- MoAl3 (C2/m): DFT-r2SCAN volume 15.0 Å³ per atom [experiment: MoAl3 (Cm): volume 15.11 Å³/atom (diffraction)]
- NiPd2S6 (P21/c): DFT-HSE06 calculated band gap 1.54 eV
- V2SBr4 (C2/c): r²SCAN+U+rVV10 volume 29.0 Å³ per atom
- K2(N3)Br (P4/mbm): DFT-HSE06 calculated band gap 5.06 eV
- TlAsO3 (R-3): DFT-r2SCAN volume 16.8 Å³ per atom
- Cs6Pd2Pt (P-62m): DFT-PBE net magnetic moment 0.00 μB per atom
- WReB2 (Amm2), without spin polarization: DFT-r2SCAN shear modulus 156 GPa, Young's modulus 410 GPa
- KB2PH8 (Imm2): DFT-PBE net magnetic moment 0.00 μB per atom
- CuHgGaSe3 (C2221): DFT-r2SCAN net magnetic moment 0.00 μB per atom
- Sr4MnO5 (R3m): r²SCAN+U net magnetic moment 0.00 μB per atom
- KTlTe2 (I-4): r²SCAN+rVV10 formation energy -0.64 eV per atom
- tetragonal CsAgCl2: DFT-r2SCAN volume 31.8 Å³ per atom [experiment: CsAgCl2 (Cmcm): volume 29.84 Å³/atom (diffraction)]
- FePd2Te2 (Ibam), without spin polarization: DFT-r2SCAN volume 18.4 Å³ per atom
- diiron trioxide (Imm2): DFT-PBE density 3.32 g/cm³, energy above competing phases 8 meV/atom, cohesive energy 5.11 eV/atom [experiment: Fe2O3 (haematite, R-3c): density 5.2 g/cm³; Fe2O3 (hexagonal, R-3c): cohesive energy 4.9479 eV per atom (0 K)]
- HgBF4 (P-6m2): DFT-r2SCAN calculated band gap 2.83 eV
- Bi2O2(SeO3) (Cm): r²SCAN+rVV10 net magnetic moment 0.00 μB per atom
- Cs2LiRuI6 (P-3m1): r²SCAN+rVV10 formation energy -1.05 eV per atom
- disilver chromate (Pnma): DFT-HSE06 calculated least direct gap 2.55 eV
- Ta3ReS6 (P6322), compare: mixture: DFT-PBEsol band gap in PBEsol 0.00 eV
- Al2VO4(PO4) (C2): r²SCAN+U shear modulus 21 GPa, Young's modulus 32 GPa
- vanadium oxymonochloride (Pmmn): DFT-r2SCAN net magnetic moment 0.00 μB per atom
- beryllium diboride (Cmcm): DFT-r2SCAN formation energy -0.11 eV per atom [experiment: BeB2 (phase not stated): formation enthalpy -15.5 kcal/mol, or -0.224 eV/atom (298 K)]
- NaMgP (P-43m): an optimally tuned hybrid calculated band gap 2.99 eV
- SrH2 (Fm-3m): HSEsol calculated band gap 1.49 eV